Calculated properties

MACE-MPA-0 (machine-learned potential) gives alpha-titanium [P63/mmc, no. 194] ([11-20] axis strained uniaxially by -0.5%) a volume of 17.3 Å³/atom. Experiment gives unstrained Ti (P63/mmc) a volume of 17.66 Å³/atom (diffraction). DFT-r2SCAN predicts that Ga2CuAuO4 [P-6m2, no. 187] has a volume of 11.5 Å³/atom. DFT-PBEsol predicts that Ga3Sc4Si5 [Cm, no. 8] has a bulk modulus K of 91 GPa. DFT-PBEsol predicts that ordered CuIn0.5Ga0.5Se2 [I-4, no. 82] (remark: without LO-TO splitting) has an ω_max(Γ) of 231 1/cm. rVV10 predicts that PbB2S3F2 [P31m] has a bulk modulus K of 37 GPa. DFT-HSE06 predicts that KRuF6 (potassium hexafluororuthenate(V)) [R-3, no. 148] has a lowest optical-branch frequency at the BZ center (negative for an imaginary mode) of 22.46 1/cm. HISS+SOC predicts that ordered BeHg0.5Zn0.5Te2 [P3m1, no. 156] (remark: without LO-TO splitting) has an ω_max(Γ) of 495 1/cm. MS1 gives SnMoTi6 [Pm-3, no. 200] a volume of 17.3 Å³/atom. MACE-MPA-0 (machine-learned potential) predicts that ordered Zr0.5Ti0.5VO4 [P1, no. 1] has an aggregate shear-wave velocity VS of 3.696 km s⁻¹ and a Debye temperature from elastic constants of 552.3 K. DFT-r2SCAN gives alpha-germanium(II) telluride [R3m, no. 160] (+0.5% equibiaxial strain in (0001)) (remark: without LO-TO splitting) an ω_max(Γ) of 154 1/cm. Experimentally, unstrained GeTe (rhombohedral, R3m) has a highest zone-centre phonon of 122 cm⁻¹ (A1 mode, Raman). DFT-r2SCAN gives SrTiSi2O7 [Cmcm] (-0.75% uniaxial strain along [001]) (remark: without LO-TO splitting) an ω_max(Γ) of 1252 1/cm. PBEsol+D3(BJ) predicts that KMg4SbBi2 [P4/mmm, no. 123] ([001] axis strained uniaxially by +2.4%) has a computed lowest direct bandgap of 0.673 eV.